Calculated properties

Compound  Space group  Case  Functional  Remark  Result  measured
LiRuGa2  Fm-3m  -  MACE-MPA-0 (machine-learned potential)  -  volume 14 Å^3/atom  volume = 14.03 Å³/atom (diffraction)
LiInOTe  Pmm2, #25  -  DFT (PBEsol)  -  electronic DOS in a window of about ±0.4 eV centered on the Fermi energy 0.196 states/eV per atom  -
Ta2Si  I4/mcm  As substituting for Si, 1 in 8  DFT (PBE)  -  electronic DOS in a window of about ±0.4 eV centered on the Fermi energy 0.588 states/eV per atom  -
ordered BeSe0.75S0.25  P-43m, #215  -  DFT (PBE)  -  density ρ 3.796 g/cm3; avg. NN distance rNN 2.182 Å; a 5.110 Å; average distance between Se and its 4 nearest neighbours 2.234 Å; average distance between S and its 4 nearest neighbours 2.150 Å  -
cobalt (Co)  -  thin film exposing the (0001) face, thickness ≈ 8 Å, Pd substituted for the outermost Co  DFT (PBEsol)  -  magnetic moment per atom 0.9 μB/atom  -
Li2TaNbO6 (lithium tantalum niobium oxide)  Amm2, #38  (010) surface plane, d_slab = 6.6 Å  DFT (PBEsol)  -  electron affinity (EA) 3.9 eV  -
magnesia (MgO)  -  thin film exposing the (110) face, thickness ≈ 10 Å, Zn substituted for the outermost Mg  DFT (PBE)  -  avg. NN distance rNN 2.084 Å; thickness t measured between outermost atomic centres 8.901 Å; distance from a substituted site to the nearest host atom in the film 2.089 Å  -
Ga3AlAs4  Cm  (010) surface, 9.9 Å film  DFT (PBE)  -  ionisation energy 5.1 eV  -
MgGeN2  R3m  (11-20) surface, 6.4 Å film  DFT (PBE)  -  computed direct band gap 0.996 eV  MgGeN2 (Pna21): band gap = 4.28 eV (film, optical transmittance)
Mg3SSe2  Imm2, #44  substitutional In impurity at the Mg site (InMg) (next to 1 S and 3 Se), 1-in-15 replacement  DFT (PBEsol)  doubtful: the moment doesn't fit the electron count, so bands are partly filled on this k-mesh  computed widest band gap in the vicinity of the Fermi level 1.973 eV; computed ε(lowest unoccupied) − ε(highest occupied) 0.000 eV  -
calcium hexaboride (CaB6)  Pm-3m, #221  (110) surface plane, d_slab = 5.9 Å  DFT-LDA  doubtful: it includes the strain energy of another functional's geometry  surface energy γ 3.2 J/m2  -
SnGe3C4  Pm  Li substituting for Ge (site 1 of 3), 1 in 12  DFT (PBE)  -  energy of substitution 0.5 eV  -